First-principles data

hexagonal Cu3 Ga1 [No. 194]; r2SCAN; formation energy -0.11 eV/atom
orthorhombic Ag1 Se2 Y1 [No. 19]; HSE06; formation energy -1.42 eV/atom
orthorhombic ZnSnN2 [Pna21]; r2SCAN; formation energy -0.08 eV/atom
rhombohedral Ca₂NF (calcium nitride fluoride) [No. 166]; HSE06; formation energy -2.07 eV/atom
triclinic Fe3 Mg4 O48 P16 Pb1 [No. 2]; r2SCAN+U; formation energy -2.47 eV/atom
rocksalt neodymium bismuthide; r2SCAN+rVV10; formation energy -1.22 eV/atom [measured: formation enthalpy -222.9 kJ/mol (give or take 0.022, at room temperature, by direct calorimetry)]
hexagonal Nb3 Ni1 S6 [No. 182]; r2SCAN; formation energy -1.20 eV/atom
V6PtGe [Pm-3]; OFR2; formation energy -0.40 eV/atom
monoclinic Cu2 Se3 Zr1 [No. 12]; r2SCAN+rVV10; formation energy -0.88 eV/atom
brunogeierite (iron orthogermanate); r2SCAN+U; formation energy -1.72 eV/atom
monoclinic Nb2 O7 Sn2 [No. 12]; r2SCANh; formation energy -2.26 eV/atom
HfSiAs [P4/nmm]; r2SCAN; formation energy -0.75 eV/atom
Ag2InAlSe4 [I-4]; r2SCAN+rVV10; formation energy -0.60 eV/atom
tetragonal Si2 Tc1 Zr2 [No. 127]; r2SCAN; formation energy -0.89 eV/atom
B-phase vanadium dioxide; HSE06; formation energy -2.59 eV/atom [measured: VO2 (II): formation enthalpy -721 kJ/mol (298 K)]
trigonal Nb2 Te6 Zr1 [No. 162], spin-paired calculation; r2SCAN+D4; formation energy -0.67 eV/atom
AcH2I [P-3m1]; r2SCAN+rVV10; formation energy -1.12 eV/atom
Ce2Ni12P7 [P-6]; r2SCAN; formation energy -0.78 eV/atom
tetragonal Sb1 Tb1 Te1 [No. 129]; r2SCAN+rVV10; formation energy -1.34 eV/atom
pyrochlore-type scandium disilicate; r2SCAN; formation energy -3.37 eV/atom
K2O2 [Cmce], no spin; r2SCAN; formation energy -1.18 eV/atom [measured: K2O2 (Cmce): formation enthalpy -495.8 kJ/mol, or -1.285 eV/atom (298 K)]
hexagonal InTe (indium monotelluride) [No. 194]; HSE06+D3; formation energy -0.37 eV/atom [measured: InTe (I4/mcm): formation enthalpy -17.2 kcal/mol (298 K)]
tetragonal C2 Ga1 Mn6 Sn1 [No. 123]; r2SCAN; formation energy -0.13 eV/atom
monoclinic Ca8 N1 Nb8 O24 [No. 6], spin-paired calculation; r2SCAN; formation energy -3.01 eV/atom
Zn11SnW12O48 [C2]; r2SCANh; formation energy -2.10 eV/atom
α-PbO [P4/nmm]; r2SCAN+rVV10; formation energy -1.26 eV/atom [measured: formation enthalpy -219 kJ/mol (α, tetragonal)]
MgB2C2 [Pmmn]; r2SCAN; formation energy -0.19 eV/atom
orthorhombic TeF₄ (tellurium tetrafluoride) [No. 19]; r2SCAN; formation energy -2.23 eV/atom [measured: formation enthalpy -1032.2 kJ/mol, or -2.1396 eV/atom (298 K)]
rhombohedral Bi1 Cd2 O6 Sb1 [No. 146]; r2SCANh; formation energy -1.38 eV/atom
Sr7Cu16NbO24 [P1]; r2SCAN+U; formation energy -1.55 eV/atom
monoclinic Au1 Cs1 Se3 Sn1 [No. 12]; r2SCAN+rVV10; formation energy -0.69 eV/atom
ScPt3 [Amm2], no spin; r2SCAN; formation energy -1.02 eV/atom [measured: ScPt3 (Pm-3m): formation enthalpy -380 kJ/mol]